Computed values

AlK2F6 (P-3m1, no. 164) | DFT-r2SCAN | lattice constant a 5.585 Å | lattice constant c 4.534 Å | density 2.972 g/cm³ | mean distance to the nearest neighbour 2.015 Å | shortest distance from F to its first shell of neighbours 1.799 Å | longest distance from F to its first shell of neighbours 1.799 Å
ordered BCl0.5Br2.5 (Pm, no. 6) | HSE06+D3 | volume 34.0 Å³/atom
GaScY6N8 (P2/m, no. 10) | PET-OMAD-S (machine-learned potential) (remark: without LO-TO splitting) | highest zone-center phonon 592 cm-1
ScRuLa2Se6 (Fm-3m, no. 225), at 1 GPa | DFT-PBEsol (remark: doubtful) | spin polarisation near the Fermi level -11.14 % | largest spin moment on one atom 0.282 μB
MnCsC3N3 (Fm-3m, no. 225) | WC | density of states within about 0.4 eV of the Fermi level 0.230 states/eV per atom | spin polarisation near the Fermi level -90.70 % | largest spin moment on one atom 1.415 μB
Ga2RuHf (Cmcm, no. 63) | DFT-r2SCAN | volume 16.2 Å³/atom
InScY2N4 (Pmm2, no. 25) | DFT-r2SCAN | hole mass (harmonic mean over directions) 0.418 m_e
SnAg4SiS6 (Cm, no. 8) | DFT-HSE06 | calculated band gap 0.95 eV
AgCaSb (Pnma, no. 62) | DFT-PBEsol | volume 23.9 Å³/atom [measured: volume = 24.75 Å³/atom (diffraction)]
TaNbC2 (P-3m1) | DFT-PBEsol | volume 12.9 Å³/atom
ceria (CeO2) (Fm-3m) | PET-OMat-S (machine-learned potential) | shear modulus (Hill average) 70.94 GPa | Young's modulus (Hill average) 187.3 GPa | elastic constant C11 334.8 GPa | elastic constant C12 93.36 GPa | elastic constant C44 48.95 GPa | Poisson's ratio (Hill average) 0.320 [measured: shear modulus = 82.7 GPa (cubic fluorite, ceramic, ultrasonic shear sound speed and XRD density), Young's modulus = 249 GPa (fluorite, polycrystal, 298 K), C11 = 403 GPa (Brillouin scattering), C12 = 105 GPa (fluorite, single crystal, 298 K), C44 = 60 GPa (fluorite, single crystal, 298 K), Poisson's ratio = 0.311 (cubic)]
Cu2Ni5Ru (P-6m2, no. 187), at 10 GPa | DFT-PBEsol | volume 10.7 Å³/atom
MoRb2OCl5 (I4mm, no. 107) | DFT-r2SCAN | hole mass (harmonic mean over directions) 2.354 m_e | largest spin moment on one atom 0.877 μB
Pt3PdSe8 (R-3, no. 148), +0.8% biaxial strain in the (0001) plane | optB88-vdW | density of states within about 0.4 eV of the Fermi level 0.630 states/eV per atom
Al5CoPt4 (P4/mmm, no. 123) | DFT (LDA) (remark: doubtful: the run may have ended in a false, metastable or unconverged electronic or spin state) | magnetic moment 0.04 μB/atom
cesium bismuth telluride (C2/m, no. 12), +2% biaxial strain in the (100) plane | rMS-RPBEl | calculated smallest direct gap 0.479 eV [measured: unstrained CsBi4Te6 (C2/m): band gap = 0.1 eV (powder, 295 K, infrared diffuse reflectance)]